## Ta4Au (Fmmm, No. 69)
MACE-MPA-0 (machine-learned potential) results
wavenumber of the lowest-lying optical phonon at the Brillouin zone centre (negative if imaginary): 41.40 cm^-1

## InCo5S8 (C2/m, No. 12)
PBEsol results
volumetric mass density: 5.314 g/cm^3
average nearest-neighbour interatomic distance: 2.267 Å
lattice constant a: 16.87 Å
b lattice parameter: 3.322 Å
cell length c: 7.663 Å
angle β between the conventional lattice vectors a and c: 104.3 °

## BaCrSe3 (Pm-3m, No. 221), in the BaMoSe3 lattice
HSE06 results
net magnetic moment μ: 0.57 Bohr magnetons per atom

## MoRu4Co3 (Cmm2, No. 35), P = 3 GPa
PBEsol results
average volume per atom: 12.3 Å^3/atom

## In8NAs7 (R3)
r2SCAN results
average volume per atom: 24.3 Å^3/atom

## Nb5C4N (R-3m, No. 166), P = 5 GPa
r2SCAN results
lattice constant a: 3.143 Å
cell length c: 38.55 Å
volumetric mass density: 7.955 g/cm^3
average nearest-neighbour interatomic distance: 2.210 Å
shortest center-to-vertex distance in the C coordination polyhedron: 2.185 Å
distance from C to its farthest first-shell neighbor: 2.239 Å

## CH7P7O4 (Pc, No. 7)
LDA results
calculated E_gap: 1.15 eV

## CaK2Se2 (P-3m1, No. 164), +1.6% (10-10) biaxial strain, out-of-plane dimension fixed
r2SCAN results
calculated smallest valence-to-conduction band gap at the same k-point: 2.573 eV

## AgGe2Te3 (C2/m, No. 12), ordered, space group C2/m
MACE-MPA-0 (machine-learned potential) results
GH: 20.51 GPa
Hill-averaged Young's modulus: 53.82 GPa
frequency of the highest optical mode at Γ in the computed cell: 146.0 cm^-1
ΔE vs. Immm order: -1.014 meV per atom
VRH Poisson's ratio: 0.312
polycrystalline longitudinal sound velocity: 3.356 km s⁻¹

## BaRuN3 (Pmc2_1, No. 26)
PET-OMat-S (machine-learned potential) results
remark: without LO-TO splitting
highest optical phonon frequency at Γ: 1874 cm^-1

## TaNbSi3C5 (P3m1, No. 156), uniaxially strained by -2% along [1-100]
PBEsol results
density of states N(E) averaged over approximately EF ± 0.2 eV: 0.366 states/eV per atom
total energy per atom referenced to zero strain: 5.314 meV per atom
axial stress under uniaxial loading (tensile positive): -7.008 GPa

## Ta5Nb3Mn4In4 (I4mm, No. 107), P = 5 GPa
r2SCAN results
volumetric strain: -2.812 %

## TlF (Pbcm, No. 57)
LDA results
remark: doubtful: it includes the strain energy of another functional's geometry
formation energy: -1.79 eV per atom
experiment: formation enthalpy -325 kJ/mol (298 K)

## Ca3GeO5 (P-43m, No. 215)
MACE-MPA-0 (machine-learned potential) results
formation energy: -2.70 eV per atom

## Ag2Sn (Cmcm, No. 63), in the Ag2Al lattice
LDA (VWN) results
density of states N(E) averaged over approximately EF ± 0.2 eV: 0.233 states/eV per atom

## CeAgCd2 (P4_2/mmc, No. 131)
SevenNet-0 (machine-learned potential) results
frequency of the highest optical mode at Γ in the computed cell: 130.9 cm^-1
ΔE vs. Fm-3m order: 71.30 meV per atom

## Np2Te5 (P4_2/nmc, No. 137), uniaxially strained by +1% along [110]
r2SCAN results
density of states N(E) averaged over approximately EF ± 0.4 eV: 0.879 states/eV per atom
spin polarization around the Fermi energy: 52.29 %
highest spin moment of any atom: 3.655 Bohr magnetons
total energy per atom referenced to zero strain: 0.295 meV per atom
axial stress under uniaxial loading (tensile positive): 0.278 GPa

## Ta2Nb4FeIr (Pm, No. 6)
N12 results
remark: doubtful: it includes the strain energy of another functional's geometry
formation energy: -0.24 eV per atom

## Ni2In (Fd-3m, No. 227)
r2SCAN results
average volume per atom: 13.6 Å^3/atom
experiment: Ni2In (P63/mmc): volume 12.97 Å³/atom (diffraction)

## In5GaAs3Sb3 (Pmm2, No. 25), +0.75% (100) biaxial strain
PBEsol results
average volume per atom: 30.7 Å^3/atom

## AuSn (P4/mmm, No. 123)
WC results
average volume per atom: 21.3 Å^3/atom
experiment: AuSn (P63/mmc): volume 22.35 Å³/atom (diffraction)

## Ba3FeSn2O9 (P-3m1, No. 164), P = 5 GPa
LDA+U results
density of states N(E) averaged over approximately EF ± 0.4 eV: 0.273 states/eV per atom
spin polarization around the Fermi energy: 33.48 %
highest spin moment of any atom: 3.785 Bohr magnetons

## Nb2Rh2TlSb (I-42d, No. 122)
TPSSh results
calculated smallest valence-to-conduction band gap at the same k-point: 0.895 eV

## PtZr3S6Se2 (R-3m), +1.6% uniaxial strain along [0001], other dimensions held
HSE06 results
calculated smallest valence-to-conduction band gap at the same k-point: 1.250 eV
total energy per atom referenced to zero strain: 1.313 meV per atom
axial stress under uniaxial loading (tensile positive): 1.227 GPa

## Sn4PbAs2 (P1, No. 1)
v2-sregTM results
density of states N(E) averaged over approximately EF ± 0.4 eV: 0.250 states/eV per atom

## simple cubic As
LDA results
average volume per atom: 19.2 Å^3/atom
experiment: As (R-3m): volume 21.33 Å³/atom (78 K, diffraction)

## Hf2Si (I4/mcm, No. 140)
PBEsol results
average volume per atom: 18.1 Å^3/atom

## AgNiF4 (P2_1/c, No. 14), up-down-up-down spin configuration
PBEsol+U results
highest spin moment of any atom: 1.838 Bohr magnetons
relative energy E_rel (ferromagnetic start = 0): -32.94 meV per Ni atom

## H4Pb2CuO4Br2 (P4mm, No. 99), in the H4Pb2CuO4Cl2 lattice
TASK results
net magnetic moment μ: 0.08 Bohr magnetons per atom

## Ni6In (R-3)
r2SCAN results
density of states N(E) averaged over approximately EF ± 0.2 eV: 1.062 states/eV per atom
spin polarization around the Fermi energy: -65.16 %
highest spin moment of any atom: 0.643 Bohr magnetons

## Sc5Ag4Sn (P4/mmm, No. 123)
MACE-MPA-0 (machine-learned potential) results
GH: 24.29 GPa
Hill-averaged Young's modulus: 64.69 GPa
elastic constant C11: 81.22 GPa
elastic constant C12: 57.67 GPa
elastic constant C13: 54.59 GPa
elastic constant C33: 79.97 GPa

## W3Co2Al3 (P-62m, No. 189)
vdW-DF3-opt2 results
average volume per atom: 14.3 Å^3/atom